r2SCAN run on HfZr₂GeO₈ in I-42m, temperature: 300 finished: c-axis lattice thermal conductivity at 300 K from the Boltzmann transport equation with r2SCAN = 4.28 W/(m K)
r2SCAN+U run on manganese monoxide in I-4m2 finished: largest site-resolved magnetic moment = 3.99 μ_B, Js = 0.00 T, ferromagnetic stabilization energy relative to the lowest competing magnetic order = -178.1 meV per magnetic atom [measured: MnO (Fm-3m): ordered moment = 4.79 μB (for Mn)]
r2SCAN+U run on K₂CoO₃ in Cmcm finished: total magnetic moment per atom = 0.00 μB per atom
r2SCAN run on Si5C2N4 in P31m, (11-20) surface (remark: may be polar) finished: γ_surf = 2.91 J/m2
PBEsol run on Pd₂AgCd in I4/mmm finished: resistivity of a square wire of width 8 nm at 300 K = 15.5 μΩ·cm
r2SCAN+rVV10 run on Ca₂ZrNbO₆ in P2₁/c finished: transport spin polarisation Pt (negative for minority spin) = 0.00 %, rms electron velocity at the Fermi level = 1.35 10⁵ m/s, minimum plasma frequency over all directions = 0.48 eV, ρλ = 231.9 10⁻¹⁶ Ω m², ρλ figure of merit along the optimum axis = 183.6 10⁻¹⁶ Ω m², highest ρλ among the transport axes = 354.1 10⁻¹⁶ Ω m²
HSE06+D3 run on bismuth(III) sulfide in Pnma finished: mean atomic volume = 23.6 A^3/atom [measured: volume = 25.36 Å³/atom (diffraction)]
r2SCAN run on LiGaP₂S₆ in R3 finished: total magnetic moment per atom = 0.00 μB per atom
HSE06 run on Cu3Au3Sn4Si6P12 in R3m finished: total magnetic moment per atom = 0.00 μB per atom
r2SCAN run on TiW₇ in P4/mmm, (100)-oriented surface finished: γ_surf = 3.38 J/m2
r2SCAN run on Al₂HfO₅ in Cmcm, temperature: 300, carriers: holes, doping: 19 finished: thermoelectric power factor (PF) anisotropy ratio, best/worst axis, with hole doping optimized for the best axis (AMSET, T = 300 K) = 3.2, dimensionless figure of merit at 300 K, optimized over hole concentration, for an assumed phonon thermal conductivity = 0.16, hole deformation potential = 2.1 eV, high-frequency dielectric constant used as input to AMSET = 3.3, effective polar optical phonon energy = 68 meV
r2SCAN run on Al₂Si₇C₇N₂ in P3m1 finished: formation energy = -0.57 eV per atom
r2SCAN run on Na₃Li₈Er₃O₁₀ in C2/c, (201)-oriented surface finished: γ_surf = 0.80 J/m2
r2SCAN+DMFT at 600 K with a fixed double counting run on manganese monosilicide in P4/mmm, double counting: fixed, bands: r2scan, kelvin: 600, wavelength: 5000 finished: band gap in the paramagnetic state (DMFT optics) = 0.0 eV, DMFT-calculated reflectivity R at λ = 5000 nm = 96 %, DMFT-calculated linear absorption coefficient for 5000 nm light = 54.1 per μm, DMFT optical spectral weight below 0.5 eV relative to band theory = 77 %, DMFT solar absorptance of a flat surface = 43 %, daylight transmittance of a 10 nm film of the metal from dynamical mean-field theory = 27 % [measured: MnSi (P213): band gap = 0 eV (a metal, no gap)]
G0W0@r2SCAN run on Cu₃Sn₂Sb in P6₃/mmc, start: r²SCAN finished: τe at 2 eV (G₀W₀) = 11.8 fs, G0W0 electron inelastic scattering length at 2 eV = 11.0 nm, quasihole lifetime at 2 eV from one-shot GW = 12.8 fs, G0W0 hole inelastic mean free path at 2 eV = 9.1 nm, G0W0 electron inelastic scattering length at 5 eV = 2.8 nm
r2SCAN+rVV10 run on CH₂BN in Pmm2 finished: total magnetic moment per atom = 0.00 μB per atom
r2SCAN run on Mn₇Ni₄Al₅ in P-43m finished: crystallographic density Dx = 6.07 g/cm3, ΔE vs. competing phases = 53 meV atom⁻¹, atomization energy per atom = 4.03 eV per atom, density of states at the Fermi energy = 0.45 per eV per atom
r2SCAN+rVV10 run on zirconium molybdate in P-3m1 finished: total magnetic moment per atom = 0.00 μB per atom
HSE06 run on SrCd(CN2)2 in R-3m finished: calculated energy gap = 3.94 eV
HSE06 run on Ca3PdO4 in Cmce finished: calculated minimum direct band gap = 3.10 eV, calculated Eg^SOC = 3.04 eV
r2SCAN run on NaTl₂BiF₆ in C2/c finished: formation energy = -2.39 eV per atom
r2SCAN+rVV10 run on Pt2Te13 in P21/m finished: crystallographic density Dx = 7.09 g/cm3, ΔE vs. competing phases = 103 meV atom⁻¹, atomization energy per atom = 3.02 eV per atom, density of states at the Fermi energy = 0.38 per eV per atom
r2SCAN+rVV10 run on LiMg6ScO8 in Fm-3m, (311) surface (remark: may be polar) finished: γ_surf = 2.29 J/m2
the Boltzmann equation for a metal (on r2SCAN's electron-phonon coupling, with PBEsol's spin-orbit correction) run on W₂RhPt₃ in Pmm2, spin-orbit: if heavy finished: phonon-limited electrical resistivity at 300 K (r2SCAN, including any spin-orbit correction) = 13.88 μΩ·cm, lowest principal value of ρe-ph at 300 K from r2SCAN with any correction for spin-orbit interaction = 7.73 μΩ·cm, r2SCAN electrical resistivity anisotropy ratio (max/min, including any SOC correction) = 5.60, electron mean free path λ at 300 K (r2SCAN, with any SOC correction) = 7.7 nm, r2SCAN Drude scattering time τ of electrons at 300 K, including any SOC correction = 10.2 fs, resistivity of a square wire of width 8 nm at 300 K = 11.6 μΩ·cm
r2SCAN+D4 run on VGaSi in Cmcm finished: formation energy = -0.35 eV per atom
r2SCAN run on Pd₄CuH₂ in I4/m finished: mean atomic volume = 11.3 A^3/atom
r2SCAN+U run on Sr5Cu2O8 in I4/mmm finished: crystallographic density Dx = 5.42 g/cm3, ΔE vs. competing phases = 39 meV atom⁻¹
r2SCAN run on Li4RuBe12Al12 in I-43m finished: formation energy = 0.03 eV per atom
r2SCANh run on kamiokite (Fe₂Mo₃O₈) finished: mean atomic volume = 11.0 A^3/atom [measured: volume = 11.20 Å³/atom (diffraction)]
r2SCAN+DMFT at 600 K with no U on the anions run on VWO4 in Cmmm (remark: as a metal, which may be false) finished: DMFT optical spectral weight below 0.5 eV relative to band theory = 3 %, daylight transmittance of a 10 nm film of the metal from dynamical mean-field theory = 62 %, solar absorptance αs of the smooth metallic surface (DMFT) = 78 %, DMFT-calculated linear absorption coefficient for 633 nm light = 9.6 per μm, DMFT-calculated reflectivity R at λ = 633 nm = 24 %, energy gap of the paramagnetic state in the DFT+DMFT calculation of optical properties = 0.0 eV
r2SCAN+rVV10 run on Rb₂MgI₄ in P2₁/m finished: total magnetic moment per atom = 0.00 μB per atom
ensemble Monte Carlo (on r2SCAN's valleys corrected by HSE06) run on Mg₂HgIn₂SnGe₂P₈ in P-4, bands: hse06, direction: fastest, kelvin: 300, field: 100, length: 50 finished: peak electron drift velocity = 1.54 10⁷ cm/s, E-field to attain 90% of max. electron velocity = 12 kV/cm, electron velocity roll-off from the peak field Ep to 2E_p = 13 %, electron drift velocity under an applied field of 100 kV/cm = 0.83 10⁷ cm/s, ensemble-averaged electron energy at a field strength of 100 kV/cm = 0.454 eV, transient electron drift velocity averaged over the initial 50 nm at 100 kV/cm = 2.79 10⁷ cm/s